First-principles data

Calculations on orthorhombic FePd₃ (space group No. 59) with DFT-r2SCAN yield a volume of 14.4 Å³/atom. With r²SCAN+rVV10, we obtain for orthorhombic TlAgCd₂Te₄ (space group No. 31) a volume of 34.6 Å³/atom. With DFT-r2SCAN, we obtain for monoclinic Sr₂ZrNbO₆ (space group No. 14) a volume of 13.5 Å³/atom. With r²SCANh, we obtain for triclinic CeBi₆O₁₂ (space group No. 1) a volume of 15.6 Å³/atom. Calculations on rhombohedral HfNb₃O₆ (space group No. 148) with DFT-HSE06 yield a volume of 13.9 Å³/atom. Calculations on monoclinic Na₂GaAlSn₄ (space group No. 4) with DFT-r2SCAN yield a volume of 27.1 Å³/atom. With DFT-HSE06, we obtain for rhombohedral In₆WO₁₂ (space group No. 148) a volume of 12.3 Å³/atom. Measurements on In6WO12 (R-3) find a volume of 12.19 Å³/atom (diffraction). Calculations on trigonal gallium monosulfide (space group No. 164) with DFT-r2SCAN yield a volume of 22.7 Å³/atom. As measured, GaS (P63/mmc) has a volume of 21.57 Å³/atom (diffraction). With PBE0, we obtain for monoclinic LuZnF₅ (space group No. 15) a volume of 19.2 Å³/atom. With r²SCAN+rVV10, we obtain for AgCuAl2Te4 (space group I-4) a volume of 28.6 Å³/atom. With DFT-PBEsol, we obtain for rhombohedral LiPt₂Al₄ (space group No. 166) a volume of 15.2 Å³/atom. With r²SCAN+rVV10, we obtain for hexagonal Dy₃ScAlS₇ (space group No. 173) a volume of 20.8 Å³/atom. Calculations on tetragonal Na₂ZnGeSe₄ (space group No. 82) with r²SCAN+rVV10 yield a volume of 25.6 Å³/atom. Calculations on orthorhombic Ca₃Si₂C₂ (space group No. 65) with DFT-HSE06 yield a volume of 20.6 Å³/atom. Calculations on GeTeS2 (space group Pbcm) with r²SCAN+rVV10 yield a volume of 29.2 Å³/atom. With DFT-r2SCAN, we obtain for rhombohedral CaLaY₂ (space group No. 166) a volume of 36.2 Å³/atom.